DFT results

Ba2ScAsO6 (space group Fm-3m) | SevenNet-0 (machine-learned potential) | B0 142 GPa
LaAgIn3 (space group I4mm) | rVV10 (remark: doubtful: it includes the strain energy of another functional's geometry) | formation energy per atom -0.3 eV atom⁻¹
Gd6TeO12 (space group R-3) | DFT (PBEsol) | calculated electronic band gap 2.1 eV
HfZn2Si (space group P4/mmm) | vdW-DF2 | density of electronic states g(E) within roughly 0.2 eV on either side of the Fermi level 0.431 states/eV per atom | average vF 6.385 10⁵ m/s | direction-averaged Drude plasma frequency 6.226 eV | Drude ħω_p (ab-plane component) 6.361 eV | c-axis Drude plasma frequency 5.949 eV | directionally averaged resistivity–mean free path product 10.09 10⁻¹⁶ Ω m²
Zr2Te3SeCl4 (space group #8), +4.5% shear strain between [100] and [010] | DFT (PBEsol) (remark: doubtful: it relaxed to a cell whose proportions differ from the given one's by over 8%) | min. optical phonon freq. at Γ (imag. as negative) 56.59 cm^-1
HgYAuGa (space group #216) | M11-L | density of electronic states g(E) within roughly 0.2 eV on either side of the Fermi level 0.389 states/eV per atom
Au3Cu (space group #123) | MGGAC | density of electronic states g(E) within roughly 0.2 eV on either side of the Fermi level 0.267 states/eV per atom | average vF 12.06 10⁵ m/s
HfPd5 (space group Cmmm) | DFT (PBEsol) | atomic volume 15 Å³/atom
Sn5Ge4Si (space group #160) | hybrid DFT (HSE06) | atomic volume 29 Å³/atom
BaPtTe (space group #194) | PET-OMAD-S (machine-learned potential) | B0 63 GPa
Ag3NO3S (space group #161) | hybrid DFT (HSE06) | atomic volume 15 Å³/atom [experiment: Ag3NO3S (P213): volume 15.58 Å³/atom (diffraction)]
SrAg2Te2 (space group #164) | AM05 | formation energy per atom -0.7 eV atom⁻¹